Calculated properties

formula, space group, system, method, volume per atom [A^3/atom], experimental value
zinc-blende yttrium nitride, -, -, r²SCAN, 18.3, YN (Fm-3m): volume = 14.65 Å³/atom (diffraction)
rhombohedral Y4Hf4N7F, "R3m, No. 160", nonmagnetic calculation, r²SCAN, 13.0, -
orthorhombic lithium molybdate, "Fddd, No. 70", nonmagnetic calculation, HSE, 15.4, "Li2MoO4 (R-3): volume = 13.49 Å³/atom (150 K, diffraction)"
Ba2La4CuPtO10, Cmmm, -, r²SCAN, 15.5, -
tetragonal Ba3Sn2, "P43212, No. 96", -, r²SCAN, 40.2, -
monoclinic CuAl31Bi16Sb16, "C2, No. 5", -, r2SCAN+rVV10, 30.3, -
Fe4Al, I4/m, -, r²SCAN, 12.2, -
orthorhombic YMnAl, "Imma, No. 74", -, r2SCAN+rVV10, 19.9, -